Computed values

- monoclinic BaBiO<sub>3</sub> (space group No. 12): PBE mean atomic volume 17.5 Å³ per atom [measured: volume 16.35 Å³/atom (diffraction)]
- La2RuAlO6 (space group I4/m), -0.5% biaxial strain in the (001) plane: PBEsol mean atomic volume 11.4 Å³ per atom
- GeSi3 (space group P3m1), -2.4% biaxial strain in the (0001) plane: GFN1-xTB (tight binding) mean atomic volume 21.7 Å³ per atom
- ZrTiNb4N6 (space group C2), at 9 GPa: r2SCAN mean atomic volume 10.5 Å³ per atom
- orthorhombic MnAl<sub>6</sub>, (001) biaxial strain, ε = +1.5%: PET-OMAD-S (machine-learned potential) mean atomic volume 15.3 Å³ per atom
- SnPbSi2Ge4 (space group I-4), +2% biaxial strain in the (001) plane: PBEsol mean atomic volume 25.9 Å³ per atom
- Pb2Hg2S3Se (space group P3m1), at 4.5 GPa: PBEsol mean atomic volume 27.8 Å³ per atom
- ZrNI (space group No. 166), (0001) biaxial strain, ε = -1.5%: rev-vdW-DF2 mean atomic volume 20.8 Å³ per atom
- MgZr (space group R-3m): LDA mean atomic volume 21.0 Å³ per atom
- PtIr<sub>3</sub> (space group No. 10): PBE mean atomic volume 15.2 Å³ per atom
- rock-salt CaTe (space group No. 225): RPBE mean atomic volume 34.2 Å³ per atom [measured: volume 31.93 Å³/atom (diffraction)]
- InBi (space group No. 129): PBEsol mean atomic volume 29.2 Å³ per atom [measured: volume 29.88 Å³/atom (diffraction)]
- ordered Ta<sub>0.25</sub>Nb<sub>0.75</sub>N (space group No. 12), at p = 10 GPa: PBEsol mean atomic volume 10.2 Å³ per atom
- In6GaAs7 (space group R3m), -0.5% biaxial strain in the (0001) plane: LDA mean atomic volume 26.7 Å³ per atom
- Ga<sub>3</sub>YN<sub>4</sub> (space group No. 8): GFN1-xTB (tight binding) (remark: doubtful: it relaxed to a cell whose proportions differ from the given one's by over 8%) mean atomic volume 11.4 Å³ per atom
- BaAlGe (space group No. 187), (0001) biaxial strain, ε = +0.75%: PBE mean atomic volume 29.0 Å³ per atom
- CrMnO3 (space group R-3): PBE mean atomic volume 9.9 Å³ per atom
- AgAlO<sub>2</sub> (space group No. 107), at p = 8 GPa: r2SCAN+D3(BJ) mean atomic volume 12.7 Å³ per atom [measured: AgAlO2 (P63/mmc) at ambient pressure: volume 11.09 Å³/atom (diffraction)]
- BiTaO<sub>4</sub> (space group No. 36): MACE-MPA-0+D3(BJ) (machine-learned potential) mean atomic volume 13.9 Å³ per atom [measured: BiTaO4 (Pnna): volume 13.72 Å³/atom (diffraction)]
- orthorhombic FeSe (space group No. 67), (001) biaxial strain, ε = -0.75%: rVV10 mean atomic volume 19.2 Å³ per atom [measured: unstrained FeSe (P4/nmm): volume 19.68 Å³/atom (293 K, diffraction)]
- HfS2 (space group P21/c): PET-MAD-S 1.6 (machine-learned potential) mean atomic volume 20.3 Å³ per atom
- GaAl<sub>2</sub>B<sub>3</sub>Sb<sub>6</sub> (space group No. 156): r2SCAN mean atomic volume 23.5 Å³ per atom
- ZrHf3N4 (space group Cmmm): PBE mean atomic volume 11.8 Å³ per atom
- α-NiS, (0001) biaxial strain, ε = -2.4%: r2SCAN mean atomic volume 12.8 Å³ per atom [measured: unstrained NiS (P63/mmc): volume 13.71 Å³/atom (300 K, diffraction)]